DFT results

Crystal, Space group, System, Method, Remark, Result, observed
tetragonal AsFe₄P, "P4mm, no. 99", -, PBE, not the ground state, lattice constant a 3.579 Å; lattice constant c 5.718 Å, -
BiClO, -, two-dimensional structure, PBEsol, -, lattice constant a 3.842 Å; mean distance to the nearest neighbour 2.550 Å; height between the outermost atoms 5.279 Å; mean distance from Bi to its 4 nearest neighbours 2.305 Å, -
CaMg3, Fm-3m, "Zn substituting for Mg (next to 8 Mg), 1 in 24", r2SCAN, -, lattice constant a 7.411 Å; mean distance from the doped site to its 8 nearest neighbours 3.128 Å; change in volume per atom -1.696 %, -
rock-salt NTi, -, "C_{N} center, 1 in 16", PBEsol, -, lattice constant a 4.209 Å; mean distance from the doped site to its 6 nearest neighbours 2.090 Å; change in volume per atom 0.371 %, -
trigonal PtSeTe, "P3m1, no. 156", -, PBE+D3(BJ), -, lattice constant a 3.925 Å; lattice constant c 4.906 Å; density 10.19 g/cm³; mean distance to the nearest neighbour 2.611 Å; mean spacing of the layers 4.906 Å, -
cubic TiCo intermetallic, "Pm3̄m, no. 221", -, PBEsol, not the ground state, lattice constant a 2.935 Å; density 7.012 g/cm³; mean distance to the nearest neighbour 2.542 Å; mean distance from Ti to its 8 nearest neighbours 2.542 Å, a = 2.992 Å (X-ray diffraction)
KNi2Se2, I4/mmm, "Mn substituting for Ni, 1 in 10", r2SCAN, -, lattice constant a 3.846 Å; lattice constant c 13.91 Å; mean distance from the doped site to its 4 nearest neighbours 2.489 Å; change in volume per atom 3.225 %, -
trigonal MgPb₂SSe₂, "P3̄m1, no. 164", -, r2SCAN, -, lattice constant a 4.139 Å; lattice constant c 10.31 Å, -